compound	space group	case	experimental value	functional	remark	result
CaMnF6 (calcium manganese fluoride)	Fm-3m, #225	-	-	r²SCAN	doubtful	harmonic average of the effective mass of holes over crystal directions 5.509 m_e
CdSnTe2 (cadmium tin telluride)	P4/mmm, #123	lattice parameters set to PbSnTe2 values	-	LAK	-	density of states N(E) averaged over approximately EF ± 0.2 eV 0.215 states/eV per atom; average vF 6.012 10⁵ m/s
KNbS3 (potassium niobium sulfide)	Amm2, #38	uniaxial [001] strain of -3.6%	-	LDA	-	volume per atom 22 Å^3/atom
double perovskite LiLa2TaO6	-	-	-	r²SCAN	-	formation energy per atom -3.4 eV per atom
wurtzite ZnS	P63mc	+3% biaxial strain in the (11-20) plane	unstrained ZnS (P63mc): band gap = 3.87 eV	HSE06	-	calculated energy gap 3.0 eV
Au4SnGeSb2	Imma, #74	ordered Imma structure with 46% unlike-atom pairs	-	r²SCAN	-	volume per atom 22 Å^3/atom
ScInC3N6	Cm, #8	lattice parameters set to YScC3N6 values	-	HSE06	-	calculated min. direct gap 3.054 eV; median of the energy distribution of optical transitions 7.429 eV
Sc3C2Ge	P63/mmc	-	-	r²SCAN	-	volume per atom 16 Å^3/atom
hexagonal GST-147	-	+2.25% [11-20]/[1-100] shear strain	-	HSE06	-	calculated min. direct gap 0.468 eV
HfRh4Ag2Si (hafnium rhodium silver silicide)	P4/mmm, #123	-	-	HSEsol+SOC	-	density of states N(E) averaged over approximately EF ± 0.2 eV 0.354 states/eV per atom
WTe2	P-6m2	-0.5% biaxial strain in the (0001) plane	-	r2SCAN+rVV10	-	perpendicular strain ε⊥ along the (0001) normal 0.331 %
WGeO4	Pnna, #52	biaxial ε∥ = -2%, (001) plane	-	HSE06	-	calculated min. direct gap 1.829 eV
W2Re2S7Se	P3m1	at 2 GPa	-	rev-vdW-DF2	-	density of states N(E) averaged over approximately EF ± 0.4 eV 0.460 states/eV per atom
Na4ZnAs2 (sodium zinc arsenide)	R-3m, #166	-	-	SOGGA	-	harmonic average of the effective mass of holes over crystal directions 0.650 m_e
HfZrO4 (HZO)	I4_1/amd, #141	-	-	PBE0@PBE	-	calculated energy gap 6.2 eV
BeZn3Cd6S2Te8	P1, #1	-	-	r²SCAN	-	formation energy per atom -0.6 eV per atom
La-Hg-Ga-Al compound LaHgGa2Al4	P4/mmm, #123	-	-	PBEsol	-	frequency of the lowest Γ-point optical mode (negative values denote imaginary frequencies) 54.57 cm⁻¹
HfV6Mn2	C2/m	-	-	PET-OMat-S (machine-learned potential)	-	frequency of the lowest Γ-point optical mode (negative values denote imaginary frequencies) 79.63 cm⁻¹
Na2BaNb2O7	I4/mmm	-	-	r²SCAN	-	average electron effective mass 0.46 m_e
PtSnSe3 (platinum tin selenide)	C2/m, #12	-	-	HSE06	-	calculated energy gap 1.6 eV
Pb2MgSbP	Cmc2_1, #36	-	-	PET-OMat-S (machine-learned potential)	-	volume per atom 29 Å^3/atom
V2MoO8 (vanadium molybdenum oxide)	Cmm2, #35	uniaxial [100] strain of -0.75%	-	r²SCAN	-	harmonic average of the effective mass of holes over crystal directions 1.956 m_e; strain energy per atom 0.549 meV atom⁻¹; uniaxial normal stress (compression negative) -1.739 GPa
LiFeI4 (lithium iron iodide)	P2/m, #10	ferromagnetic order	-	rev-vdW-DF2	-	density of states N(E) averaged over approximately EF ± 0.4 eV 0.884 states/eV per atom; spin polarisation in the vicinity of the Fermi level -29.50 %; maximum local spin moment 3.314 μB
alpha-iron(III) oxide	R-3c, #167	at 5 GPa	-	r²SCAN	doubtful: the run may have ended in a false, metastable or unconverged electronic or spin state	volume change -17.04 %
MoBiF6	R-3	-	-	r2SCAN50	-	threshold energy for strong absorption (10 per micrometer) 7.884 eV; R at 589 nm 4.047 %; index of refraction at 589 nm 1.504; imaginary refractive index (589 nm) 0.000; index of refraction at 193 nm 1.607; imaginary refractive index (193 nm) 0.000
Ba3SiO	Pm-3m, #221	lattice parameters set to Sr3SiO values	-	revTPSS	-	density of states N(E) averaged over approximately EF ± 0.2 eV 0.252 states/eV per atom
Ce2Ni4InSi3 (cerium nickel indium silicide)	P-4m2, #115	-	-	SevenNet-l3i5 (machine-learned potential)	-	stiffness matrix element C44 34.21 GPa; Poisson's ratio νH in the Hill approximation 0.374; speed of sound (longitudinal, polycrystalline) 4.896 km/s; transverse wave speed cT in a polycrystalline solid 2.197 km/s; θD from elastic constants 290.9 K
SrLaAgS2Se	Cmcm, #63	-	-	r²SCAN	-	calculated energy gap 2.2 eV
W-Co-Ag compound W2Co3Ag3	Amm2, #38	+2.25% [100]/[001] shear strain	-	r²SCAN	-	average nearest-neighbor distance 2.459 Å; distance from silver to the closest atom in its first coordination shell 2.614 Å; longest Ag–neighbour distance in the first coordination sphere 2.972 Å
Zr-W-Zn compound Zr5WZn2	I4/mmm, #139	-	-	HSE06	-	formation energy per atom 0.0 eV per atom
C4H5BrN2O	P-1	-3% biaxial strain in the (001) plane, other dimensions held	-	HSE06+D3	-	average nearest-neighbor distance 1.224 Å; distance from carbon to the closest atom in its first coordination shell 1.086 Å; longest C–neighbour distance in the first coordination sphere 1.470 Å
β-MnO2	P42/mnm	-	-	TASK	-	net magnetic moment μ 0.0 μ_B/atom